Q: What does vdW-DF-C09 give for hexagonal YHf2Zr intermetallic [P-6m2] (at a pressure of 1.5 GPa)?
A: The atomic volume is 23 A^3/atom.

Task: estimate the MACE-MPA-0 (machine-learned potential) result for ZnMn3O7 [R-3].
Answer: atomic volume 11 A^3/atom

Task: estimate the DFT-PBEsol result for Heusler MnPd2Ge [Fm-3m] (+1.5% biaxial strain in the (001) plane).
Answer: atomic volume 14 A^3/atom

Task: estimate the SevenNet-l3i5 (machine-learned potential) result for CaMn2P2 [P-3m1].
Answer: atomic volume 17 A^3/atom

Task: estimate the DFT (r2SCAN) result for monoclinic barium lanthanum niobium oxide Ba2LaNbO6 [C2/m] ((010) in-plane biaxial strain of -0.8%).
Answer: atomic volume 16 A^3/atom
Measurements on unstrained Ba2LaNbO6 (C2/m) find a volume of 15.61 Å³/atom (300 K, diffraction).

Task: estimate the PET-MAD-S 1.6+D3(BJ) (machine-learned potential) result for monoclinic LaScSi2O7 [C2] ((010) in-plane biaxial strain of +2.4%).
Answer: atomic volume 13 A^3/atom

Task: estimate the PET-OMat-S+D3(BJ) (machine-learned potential) result for Na4TeO5 [P-1].
Answer: atomic volume 12 A^3/atom
Experiment gives it a volume of 11.88 Å³/atom (diffraction).

Q: What does DFT (LDA) give for RuCoNiSi6 [P3m1] (-1.5% biaxial strain in the (0001) plane)?
A: The atomic volume is 13 A^3/atom.

Task: estimate the MACE-MPA-0 (machine-learned potential) result for orthorhombic ruthenium niobium oxide RuNbO4 [Cmmm] ((100) in-plane biaxial strain of +0.8%).
Answer: atomic volume 12 A^3/atom

Task: estimate the DFT-PBEsol result for cubic cadmium monoxide [Fm-3m].
Answer: atomic volume 13 A^3/atom
In experiments on it, the volume is 12.94 Å³/atom (diffraction).

Task: estimate the DFT-PBEsol result for α-Ti [P63/mmc] (+1.6% biaxial strain in the (0001) plane).
Answer: atomic volume 17 A^3/atom
In experiments on unstrained Ti (P63/mmc), the volume is 17.64 Å³/atom (diffraction).

Task: estimate the MACE-MPA-0 (machine-learned potential) result for trigonal NbSi3C2Ge2 [P3m1] (at a pressure of 4 GPa).
Answer: atomic volume 14 A^3/atom

Task: estimate the SevenNet-0 (machine-learned potential) result for LaDyAl2O6 [R32].
Answer: atomic volume 11 A^3/atom

Q: What does revPBE give for TaCu [Pm-3m]?
A: The atomic volume is 15 A^3/atom.

Task: estimate the WC result for HgGeO3 [R32] (-2% biaxial strain in the (0001) plane).
Answer: atomic volume 12 A^3/atom

Task: estimate the DFT-PBE result for delafossite AgAlO2 [R-3m].
Answer: atomic volume 11 A^3/atom
In experiments on AgAlO2 (P63/mmc), the volume is 11.09 Å³/atom (diffraction).